rVV10 run on monoclinic Sn4S5O (Cm) finished: cell volume per atom = 24.9 Å^3/atom
PBEsol run on cubic NaKInGaF6 (F-43m), [001], [110] shear strain component = +4.5% finished: lowest q = 0 optical phonon frequency ν_opt (minus sign if imaginary) = -32.55 1/cm
r2SCAN-L run on NiAs-type aluminum arsenide, +1.2% equibiaxial strain in (0001) finished: cell volume per atom = 18.4 Å^3/atom; vs experiment: unstrained AlAs (F-43m): volume = 22.67 Å³/atom (diffraction)
r²SCAN run on triclinic ZnCuP2O7 (P1) finished: harmonic average of the effective mass of holes over crystal directions = 3.578 mₑ, shear modulus (VRH average) = 48.02 GPa, Young's modulus (Voigt–Reuss–Hill average) = 125.1 GPa, largest on-site spin moment = 0.740 μ_B, νH = 0.302, longitudinal sound velocity vl (polycrystalline) = 6.374 km s⁻¹
HSE06 run on orthorhombic HfMoZrCN2 (Cmcm), pressure: 4 GPa finished: calculated band gap = 0.00 eV
WC run on tetragonal NbAu4 (I4/m), under uniaxial strain of -2.4% in the [001] direction, other dimensions fixed finished: density of states within about 0.2 eV of the Fermi energy = 0.950 states/eV per atom
GFN1-xTB (tight binding) run on orthorhombic MoS3 (molybdenum trisulphide) (Imma) (remark: without LO-TO splitting) finished: highest-frequency Γ mode without LO–TO splitting = 419 1/cm
HSE06 run on β-titanium finished: cell volume per atom = 17.2 Å^3/atom; vs experiment: volume = 17.68 Å³/atom (298 K, diffraction)
PBEsol run on tetragonal Y2CuZn (P4/mmm) finished: B0 = 72 GPa
PET-MAD-S 1.6 (machine-learned potential) run on monoclinic Ga6P3SbAs2 (Cm) finished: longitudinal sound velocity vl (polycrystalline) = 5.085 km s⁻¹, shear sound speed (polycrystalline) = 2.989 km s⁻¹, Debye temperature derived from elastic moduli = 349.8 K
PET-OMat-S+D3(BJ) (machine-learned potential) run on triclinic H2GaBr5 (P1) finished: B0 = 7 GPa
r²SCAN run on cubic Ca2AuSb (Fm-3m), with the lattice vectors of Sr2AuSb finished: calculated band gap = 0.49 eV
r2SCAN+rVV10 run on tetragonal SrZn3Al (I4mm) finished: formation energy = -0.24 eV atom⁻¹
BLYP run on trigonal VTa3CN3 (P3m1), with the lattice vectors of VW3CN3 finished: density of states within about 0.2 eV of the Fermi energy = 0.384 states/eV per atom
r²SCAN run on trigonal InAl3P3As (P3m1) finished: lowest q = 0 optical phonon frequency ν_opt (minus sign if imaginary) = 58.57 1/cm
HISS run on cubic Ga4AsBi3 (P-43m) finished: lowest q = 0 optical phonon frequency ν_opt (minus sign if imaginary) = 46.64 1/cm